{"formula": "Au-Ag-Sn compound Au₂AgSn", "sg": "P4/mmm, No. 123", "case": "Pt_Ag, 1 out of 8", "xc": "DFT (r2SCAN)", "a [Å]": 3.652, "length of lattice vector c [Å]": 5.753, "mean dopant–neighbour distance over the 10 closest atoms [Å]": 2.900, "per-atom volume change ΔV/V_0 [%]": -0.602}
{"formula": "Ti-V-Mo compound TiV₂Mo", "sg": "F4̄3m, No. 216", "case": "(110) facet, 6.5 Å thick", "xc": "PET-OMat-S (machine-learned potential)", "surface energy γ [J m-2]": 2.07}
{"formula": "Na₂AgSbBr₆", "sg": "R3, No. 146", "case": "neutral V_Br (site 2 of 2), 30-atom cell, μ_i = μ_i(pure element)", "xc": "hybrid DFT (HSE06)", "remark": "doubtful: it includes the strain energy of another functional's geometry", "energy of formation [eV]": 2.20}
{"formula": "RuSe₂ (ruthenium diselenide)", "sg": "Pa3̄, No. 205", "case": "(001) facet, 6.0 Å thick", "xc": "DFT (PBEsol)", "electron affinity (EA) [eV]": 4.41}
{"formula": "Mg-Au-In compound Mg₃Au₁₂In", "sg": "P4/mmm, No. 123", "case": "neutral V_Au (site 5 of 5), 32-atom cell, μ_i = μ_i(pure element)", "xc": "PET-OMAD-S (machine-learned potential)", "energy of formation [eV]": 0.47}
{"formula": "Ca-Pd-In-Sn compound CaPd₄In₂Sn", "sg": "R3̄m, No. 166", "case": "neutral Ca_In, 32-atom cell, μ_i = μ_i(pure element)", "xc": "SevenNet-0 (machine-learned potential)", "energy of formation [eV]": -0.24}
{"formula": "copper zinc fluoride CuZnF₅", "sg": "C2/c, No. 15", "case": "neutral V_Zn, supercell of 28 atoms", "xc": "HLE16", "remark": "not the ground state", "total magnetic moment per cell [μ_B]": 6, "largest on-site spin moment [μ_B]": 0.849}
{"formula": "TiMo₂S₃Se₃", "sg": "Cm, No. 8", "case": "2D form, number of layers: 2", "xc": "HSE06+D3", "remark": "doubtful", "electron affinity (EA) [eV]": 5.50}
{"formula": "rubidium cadmium indium chloride RbCdInCl₆", "sg": "P312, No. 149", "case": "(112̄0) facet, 6.7 Å thick", "xc": "DFT (PBEsol)", "electron affinity (EA) [eV]": 4.12}
{"formula": "HfPdNi", "sg": "I4mm", "xc": "SevenNet-0 (machine-learned potential)", "V/N [Å3/atom]": 15.8}
{"formula": "Mo-Al compound MoAl₁₂", "sg": "Im3̄, No. 204", "case": "neutral Alᵢ, molybdenum-rich, 52 atoms/cell", "xc": "SCAN+rVV10", "remark": "doubtful: it includes the strain energy of another functional's geometry", "energy of formation [eV]": 2.06}
{"formula": "TiAl₃ (titanium trialuminide)", "sg": "I4/mmm, No. 139", "xc": "DFT (PBEsol)", "a [Å]": 3.845, "length of lattice vector c [Å]": 33.57}
{"formula": "HBiSe2O6", "case": "neutral O vacancy (site 4 of 6) in a sheet, 30-atom cell", "xc": "DFT (r2SCAN)", "remark": "doubtful", "ionisation energy [eV]": 5.17}
{"formula": "ordered W₀.₅Mo₀.₅S₀.₅Te₁.₅", "sg": "P3m1, No. 156", "case": "Br_S (next to 3 Mo), 1 out of 6", "xc": "r²SCAN+rVV10", "a [Å]": 3.455, "length of lattice vector c [Å]": 27.65, "mean dopant–neighbour distance over the 3 closest atoms [Å]": 2.689, "per-atom volume change ΔV/V_0 [%]": 0.958}
{"formula": "Ni-Ag-Cu-In compound Ni₂AgCuIn₈", "sg": "P422, No. 89", "case": "Fe_Ni (site 2 of 2), 1 out of 4", "xc": "DFT (r2SCAN)", "substitution energy E_sub [eV]": 0.84}
{"formula": "Y-Pd-Ga compound YPd₆Ga₄", "sg": "P6̄m2, No. 187", "xc": "vdW-DF3-opt1", "density of electronic states g(E) within roughly 0.4 eV on either side of the Fermi level [states/eV per atom]": 0.409}
{"formula": "SnP₂O₆F₂", "sg": "P3̄, No. 147", "case": "2D form, number of layers: 2", "xc": "HSE06+D3", "energy of cleavage [J m-2]": 0.17}
{"formula": "Ti-Co-Al compound TiCoAl₂", "sg": "R3̄m, No. 166", "case": "(112̄0) facet, 4.1 Å thick", "xc": "DFT (r2SCAN)", "vacuum work function [eV]": 4.02}
{"formula": "calcium nickel arsenide Ca₂Ni₃As₄", "sg": "P4mm, No. 99", "case": "Pb_As (5-fold site), 1 out of 16", "xc": "DFT (PBEsol)", "remark": "doubtful", "substitution energy E_sub [eV]": 1.50}
{"formula": "Ti₃Ni₃Ge₂Si", "sg": "P6̄2m, No. 189", "case": "(101̄0) facet, 21.3 Å thick", "xc": "DFT (PBEsol)", "density of electronic states g(E) within roughly 0.2 eV on either side of the Fermi level [states/eV per atom]": 0.787}
{"formula": "strontium silver copper antimonide Sr₂AgCu₃Sb₄", "sg": "C222, No. 21", "case": "Ba_Sr, 1 out of 6", "xc": "DFT (PBEsol)", "density of electronic states g(E) within roughly 0.4 eV on either side of the Fermi level [states/eV per atom]": 0.315}
{"formula": "samarium scandium silicide SmScSi", "sg": "I4/mmm, No. 139", "xc": "DFT (PBEsol)", "density of electronic states g(E) within roughly 0.2 eV on either side of the Fermi level [states/eV per atom]": 4.120, "near-E_F spin polarization [%]": 91.40, "largest on-site spin moment [μ_B]": 5.639}
{"formula": "Sc-Au-Al-Zn compound Sc₃Au₂Al₃Zn", "sg": "Cm, No. 8", "xc": "r²SCAN-L", "remark": "doubtful: it includes the strain energy of another functional's geometry", "formation enthalpy [eV atom⁻¹]": -0.60}
{"formula": "zinc-blende MgSe", "sg": "F-43m", "case": "Cr substituting for Mg, 6.25% Cr", "xc": "DFT (r2SCAN)", "total magnetic moment per cell [μ_B]": 4, "largest on-site spin moment [μ_B]": 3.664}
{"formula": "hexagonal barium titanate", "sg": "P6₃/mmc, No. 194", "case": "Na_Ba (site 1 of 2), 1 out of 6", "measured": "undoped BaTiO3 (tetragonal, P4mm): band gap 3.2 eV (approximate)", "xc": "hybrid DFT (HSE06)", "remark": "doubtful", "theoretical largest spacing between adjacent energy levels near the Fermi level [eV]": 1.594}
{"formula": "Mn", "sg": "Pm-3n", "measured": "Mn (I-43m): volume 12.21 Å³/atom (298 K, diffraction)", "xc": "MEAM (force field)", "V/N [Å3/atom]": 12.6}
{"formula": "Sc-Ru-Co compound Sc₆Ru₅Co", "sg": "Immm, No. 71", "xc": "DFT (PBEsol)", "formation enthalpy [eV atom⁻¹]": -0.48}
{"formula": "ordered W₀.₅Mo₀.₅S₂", "sg": "Cmm2, No. 35", "case": "2D form, number of layers: 4", "xc": "r²SCAN+D3(BJ)", "ionisation energy [eV]": 5.43}
{"formula": "Ti-Ru-Ni-Al compound Ti₂Ru₃Ni₂Al₃", "sg": "P4mm, No. 99", "case": "(110) facet, 6.4 Å thick", "xc": "DFT (r2SCAN)", "density of electronic states g(E) within roughly 0.2 eV on either side of the Fermi level [states/eV per atom]": 0.610}
{"formula": "H₆Cd₂SeSBr₆", "sg": "P1, No. 1", "xc": "rev-vdW-DF2", "mean Se–neighbor distance (3 nearest neighbors) [Å]": 1.536}
{"formula": "L12 TiPt₃", "sg": "Pm3̄m, No. 221", "case": "Rh_Pt, 1 out of 24", "xc": "DFT (PBEsol)", "density of electronic states g(E) within roughly 0.4 eV on either side of the Fermi level [states/eV per atom]": 0.628}
{"formula": "Zr7TiCo4", "sg": "P1", "case": "middle pair", "xc": "DFT (r2SCAN)", "shortest Ti–Ti distance [Å]": 3.616}